crystal  symmetry  case  functional  remark  result  lab value
SiNbCN  R3m  -  PET-OMat-S (machine-learned potential)  -  softest optical mode frequency at q = 0 (negative if unstable) 151.9 cm^-1  -
BaSrTi2O6  P4/mmm  at 6 GPa  PBEsol+U  -  me* 0.59 m0  -
Ge₉Sn  R3m  ε = -3.6% along [11̄00], all other strain components zero  GFN1-xTB (tight binding)  doubtful: the k-mesh, or the interpolation on it, may be too coarse  average DOS within approximately ±0.2 eV of the Fermi level 0.074 states/eV per atom  -
AlO₃V  R3̄  -  revPBE  -  theoretical band gap 0.00 eV  -
KO4Cl  F-43m  at 4.5 GPa  GGA-PBE  -  V/N 15.6 Å³ per atom  KO4Cl (F-43m) at ambient pressure: volume 17.37 Å³/atom (diffraction)
ZnSnN₂ (zinc tin nitride)  R3m  -  MACE-MPA-0 (machine-learned potential)  -  V/N 14.1 Å³ per atom  -
RbMg4ScAs4  P2/m  +3% biaxial strain in the (001) plane  GGA-PBEsol  -  theoretical Eg (direct) 0.425 eV  -
B₂MnTa  Amm2  -  optB88-vdW  -  average DOS within approximately ±0.2 eV of the Fermi level 0.556 states/eV per atom; average electron speed at the Fermi level 3.034 10⁵ m/s; spin polarisation in the vicinity of the Fermi level 34.82 %; largest single-site spin moment (m_max) 1.663 μ_B  -
AlIn₆N₇  C2/m  -  GGA-PBE  -  compression modulus 164 GPa  -
Mo₃S₈W  Pmm2  (010) plane strained biaxially by +2%  optB86b-vdW  -  theoretical band gap 0.58 eV  -
Al₂CdHfO₆  P3̄m1  (0001) biaxial strain, ε∥ = +3%, ε⊥ = 0  HSE06@PBE  -  theoretical band gap 3.28 eV  -
Al₂CoTi  Fm3̄m  -  PET-OMat-S (machine-learned potential)  -  V/N 13.9 Å³ per atom  -
Ba2AuSbTe4  Pmmm  -  GGA-PBEsol  -  formation energy from the elements -0.65 eV per atom  -
Hf3N2O3  Cmcm  -0.75% uniaxial strain along [100]  GGA-PBEsol  -  lattice parameter a 3.992 angstrom; lattice parameter b 10.51 angstrom; c 10.51 angstrom; theoretical density 9.208 g/cm^3; mean NN distance 2.080 angstrom; shortest bond length from O to its first coordination sphere 2.062 angstrom  -
MgSe₃Te₃Zn₅  P3m1  -  GGA-PBEsol  -  Debye temperature ΘD from the average sound velocity 231.2 K  -
marcasite-type RuP2  Pnnm  at 12 GPa  r²SCAN  -  V/N 13.8 Å³ per atom  RuP2 (Pnnm) at ambient pressure: volume 14.42 Å³/atom (diffraction)
LiPF₆ (lithium hexafluorophosphate)  R3̄  (0001) biaxial strain, ε∥ = +3%, ε⊥ = 0  PBE+D4  -  me* 0.86 m0  -
CaSc₂Sn₂  P4mm  P = 2 GPa  GGA-PBEsol  -  volume change -5.912 %  -
SnCdHgSe3  P3m1  -  PET-OMat-S (machine-learned potential)  -  softest optical mode frequency at q = 0 (negative if unstable) 10.73 cm^-1  -
NbO₁₀Ta₃  Cm  (100) plane strained biaxially by -0.75%  GGA-PBEsol  doubtful  mh* (harmonic average over directions) 2.011 m0  -
SiO2  C2  -  BLYP+D4  -  formation energy from the elements -2.86 eV per atom  SiO2 (alpha quartz, P3121): formation enthalpy -910.94 kJ/mol
Ge2Sb2Se2Te3  Cm  +4.5% biaxial strain in the (001) plane  GLLB-SC  doubtful  theoretical band gap 0.32 eV  -
NbMoIrAg  Pmm2  -  LDA  -  formation energy from the elements 0.00 eV per atom  -
C₇PbSi₄  P6̄  -  PET-OMat-S+D3(BJ) (machine-learned potential)  -  V/N 13.0 Å³ per atom  -
F₃Ga₂In₂P₃  R3  -  r²SCAN  doubtful: it includes the strain energy of another functional's geometry  formation energy from the elements -0.99 eV per atom  -
BiIn₃Se₂Te₄  -  atomically thin sheet  GGA-PBE  -  softest optical mode frequency at q = 0 (negative if unstable) -40.85 cm^-1  -
GeO₈Si₃  C2/m  P = 6 GPa  HSE06@PBE  -  theoretical band gap 6.21 eV  -
TiS (titanium monosulphide)  P6̄m2  -2% [0001] uniaxial strain  PET-OMAD-S (machine-learned potential)  without LO-TO splitting  maximum zone-center phonon frequency (no LO-TO splitting) 401 cm^-1  -
B₂GaInN₄  Cm  -  GW (G0W0 from PBE)  -  theoretical Eg (direct) 3.073 eV  -
N₂NbTa  P6̄  -  r²SCAN  doubtful: it includes the strain energy of another functional's geometry  formation energy from the elements -1.37 eV per atom  -
N₃NbTaV  P3m1  ε = +2% along [11̄00], all other strain components zero  MS2  -  average DOS within approximately ±0.2 eV of the Fermi level 0.091 states/eV per atom  -
PdNi3Si4  Pm  +1.5% biaxial strain in the (001) plane, other dimensions held  PET-OMat-S (machine-learned potential)  -  energy relative to the unstrained structure 6.267 meV/atom; average in-plane normal stress (+ tensile, − compressive) 4.990 GPa  -